r2SCAN+rVV10 gives C9H6N2S in P-1, #2 a cell volume per atom of 11.3 Å³ per atom.
r2SCAN gives PdSn in P63/mmc a cell volume per atom of 20.1 Å³ per atom. Experiment gives PdSn (Pnma) a volume of 18.74 Å³/atom (diffraction).
r2SCAN gives V2Ni3Pt4 in C2/m, #12 a cell volume per atom of 13.1 Å³ per atom.
r2SCAN predicts that Ti2Au2In in P4/mbm, #127 has a cell volume per atom of 18.4 Å³ per atom.
r2SCAN gives Rb7Au5H2 in Immm, #71 a cell volume per atom of 32.9 Å³ per atom.
r2SCAN gives Na3Ce2HfS6 in C2/m a cell volume per atom of 23.0 Å³ per atom.
r2SCAN+U predicts that MgFe2O5 in Cmcm has a cell volume per atom of 11.0 Å³ per atom.
r2SCAN+rVV10 predicts that PH2F3 in Cmc21, #36 has a cell volume per atom of 10.8 Å³ per atom.